compound; symmetry; case; functional; result; observed
Sb4N6S; Pnnm; -; r2SCAN; "harmonic average of the effective mass of holes over crystal directions 2.206 m0; Hill shear modulus 18.06 GPa; Hill Young's modulus E_H 46.77 GPa; VRH Poisson's ratio 0.294; longitudinal sound velocity v_l (polycrystalline) 3.822 km/s"; -
LiAs3O8; C2/m; (001) in-plane biaxial strain of -3%; PBEsol; computed energy gap 1.9 eV; -
BiHf; P63/mmc; -; OFR2; computed energy gap 0.0 eV; -
tellurium (Te); Pm-3m; -; r2SCAN; mean atomic volume 32 Å3/atom; Te (P3121): volume = 33.99 Å³/atom (diffraction)